compound	symmetry	case	method	remark	volume [Å³/atom]	experiment
Fe2O4Pb	Fd-3m	-	PBEsol+U	not the ground state	13	-
I2PRh	P3m1	-	r²SCAN+D3(BJ)	-	26	-
S	Cmme	pressurized to 0.5 GPa	DFT (LDA)	-	21	S (Fddd) at ambient pressure: volume 25.52 Å³/atom (diffraction)
RhCoP	F-43m	-	r²SCAN+rVV10	-	13	-
GePt	P4/nmm	-	TM	-	16	GePt (Pnma): volume 16.08 Å³/atom (diffraction)
CaN2Si	I-42d	-	MS0	-	12	CaN2Si (Pbca): volume 12.11 Å³/atom (150 K, diffraction)
Ge2Mo2NbZr	P4mm	-	DFT (LDA)	-	16	-
AlB2-type BaGa2	P6/mmm	-	DFT (PBEsol)	-	28	-
I5Na4Tl	Immm	-	r²SCAN+D4	-	36	-
Ba3Lu4O9	R3	(10-10) biaxial strain, ε = -1.2%	DFT (PBEsol)	-	16	unstrained Ba3Lu4O9 (R3): volume 16.24 Å³/atom (diffraction)
Cu2GeHgSe2Te2	Fmm2	(010) biaxial strain, ε = +1.6%	DFT (PBEsol)	-	26	-
Mg2ZnO3	P42/mmc	-	DFT (r2SCAN)	-	14	-
CuAgGa2Br8	C2	-	r²SCAN+D4	-	30	-
CsIO6Ti	P312	-	MACE-MPA-0+D3(BJ) (machine-learned potential)	-	18	-
Nb2Ti6VZn3	Cmmm	(001) biaxial strain, ε = -2.4%	PET-OMat-S (machine-learned potential)	-	16	-
InN2Sc	P4/nmm	-	DFT (PBEsol)	-	12	-
Au2HgSSe3Si	Cm	-	DFT (PBEsol)	doubtful: it relaxed to a cell whose proportions differ from the given one's by over 8%	24	-
Si3C	P-3m1	-	DFT (PBEsol)	-	14	-
BaN2O4SrTa2	I4mm	-	SevenNet-0 (machine-learned potential)	-	14	-
Br4Si	I-42m	pressurized to 4 GPa	vdW-DF2	-	28	Br4Si (P21/c) at ambient pressure: volume 33.91 Å³/atom (147 K, diffraction)
rock-salt InN	Fm-3m	under uniaxial strain of +3% in the [110] direction	PBEsol+D3	-	12	unstrained InN (P63mc): volume 15.39 Å³/atom (diffraction)
AlAs4Ga4P	R3m	pressurized to 2 GPa	DFT (r2SCAN)	-	22	-
CdMg2S2Se2Zn	C2	-	r²SCAN+D3(BJ)	-	24	-
AsIn4PSb2	Pmm2	pressurized to 1.5 GPa	hybrid DFT (HSE06)	-	30	-
MgZnSSe	R3m	-0.8% biaxial strain in the (10-10) plane	optB86b-vdW+U	-	22	-
CsNaCdO2	C2/m	-	DFT (r2SCAN)	-	19	-
BiO4Sb	P1	-	DFT (PBEsol)	-	13	BiO4Sb (C2/c): volume 12.86 Å³/atom (293 K, diffraction)
Sc2Hf2O5Se2	I4/mmm	-	DFT (PBEsol)	-	16	-
Mn2Sb2Sr	I4/mmm	pressurized to 0.5 GPa	hybrid DFT (HSE06)	-	27	-
AgOTe	P1	(001) biaxial strain, ε = -3%	r²SCAN-L	-	20	-
Al3As2Sb	I-4m2	(110) biaxial strain, ε = +2.25%	PET-OMat-S+D3(BJ) (machine-learned potential)	-	25	-
CdLaMg4	P4/mmm	-	PET-OMAD-S (machine-learned potential)	-	24	-